MgV$_2$O$_6$ in C2/c
functional: r2SCAN meta-GGA
magnetic moment: 0.00 Bohr magnetons per atom

CsYZnSe$_3$ in Cmcm
functional: DFT (PBE)
crystallographic density D$_x$: 4.64 g/cm3
energy above the convex hull of competing phases: -37 meV/atom
cohesive energy: 3.75 eV per atom
expt.: density 4.864 g/cm³ (orthorhombic, single crystal, 153 K, X-ray density)

ScSeI in Pmmn
functional: r²SCAN+rVV10
crystallographic density D$_x$: 4.51 g/cm3
cohesive energy: 4.53 eV per atom

Sr$_2$BiFeO$_6$ in C2/m
functional: r2SCAN meta-GGA
volume per atom: 13.2 Å³/atom

CaWO$_4$ in P2/c
functional: r2SCAN meta-GGA
volume per atom: 12.7 Å³/atom
expt.: CaWO4 (I41/a): volume 13.04 Å³/atom (298 K, diffraction)

Zr$_3$Ni$_2$PdAl$_3$ in P$\bar{6}$2m
functional: r2SCAN meta-GGA
enthalpy of formation: -0.70 eV per atom

Sr2AuAs in Fm-3m
functional: the RPA on formation and cohesion (on PBEsol's orbitals)
cohesive energy E$_{coh}$ from ACFDT-RPA: 3.31 eV per atom

LiGaCrVO$_7$ in P1
functional: r²SCAN+U
volume per atom: 11.5 Å³/atom

Cs$_2$TlYF$_6$ in Fm$\bar{3}$m
functional: r2SCAN meta-GGA
modulus of rigidity: 11 GPa
Young modulus: 31 GPa

NaPbBiCl$_6$ in P$\bar{6}$
functional: r²SCAN+rVV10
volume per atom: 23.6 Å³/atom

Sc$_3$TiCo$_2$ in Fd$\bar{3}$m
functional: r2SCAN meta-GGA
volume per atom: 17.1 Å³/atom

OH$_2$Cl in Cm
functional: r²SCAN+D4
magnetic moment: 0.00 Bohr magnetons per atom